trigonal InGa2Al3N6 [P31m] / DFT (PBE) / formation energy: -0.8 eV atom⁻¹
orthorhombic InAlPSb [Pmm2], -2% biaxial strain in the (001) plane / PET-OMat-S (machine-learned potential) / average volume per atom: 27 Å³/atom
AlTaO4 [Cm], on the lattice of VTaO4 / DFT (PBEsol) / mean nearest-neighbour (NN) spacing: 1.832 Å / mean distance between the aluminum site and the 7 closest atoms: 2.191 Å
B1 thallous chloride / PET-OMAD-S (machine-learned potential) / average volume per atom: 32 Å³/atom; vs measured: TlCl (Pm-3m): volume 29.68 Å³/atom (diffraction)
monoclinic Ag2GaAlO4 [C2/m], at 20 GPa / PBE+D3(BJ) / directional harmonic mean hole mass ⟨1/m_h*⟩⁻¹: 1.134 m0
orthorhombic La2Hf2O7 (lanthanum hafnium oxide) [Cmc21] / DFT (PBEsol) / formation energy: -3.6 eV atom⁻¹
HgZn7SeTe7 [Pm] / DFT (PBE) / average volume per atom: 30 Å³/atom
CoPS4, 2D form / DFT-LDA / calculated minimum direct band gap: 0.915 eV
rock-salt manganese monosulfide / revPBE (remark: not the ground state) / average volume per atom: 18 Å³/atom; vs measured: volume 17.82 Å³/atom (diffraction)
orthorhombic AuCuSn8 [C222], +1.5% shear strain between [100] and [001] / DFT (r2SCAN) / mean nearest-neighbour (NN) spacing: 2.795 Å / shortest bond length from Sn to its first coordination sphere: 2.768 Å / maximum first-shell bond length around tin: 3.153 Å
trigonal Ba3Zr2HfO9 [P-3m1] / SevenNet-l3i5 (machine-learned potential) / average volume per atom: 15 Å³/atom
galena (lead sulphide) / DFT-LDA / Voigt–Reuss–Hill shear modulus: 34.65 GPa / E_VRH: 88.07 GPa / C11: 163.6 GPa / C12: 14.32 GPa / C44: 19.54 GPa / ν_H: 0.271; vs measured: shear modulus 33 GPa (cubic, polycrystal, 293 K, isotropic average from single-crystal data), Young's modulus 84 GPa (cubic, polycrystal, 293 K, isotropic average from single-crystal data), C11 126.1 GPa (rock salt, 300 K), C12 28.9 GPa (galena, 298 K), C44 24.8 GPa (cubic), Poisson's ratio 0.27 (cubic, polycrystal, 293 K)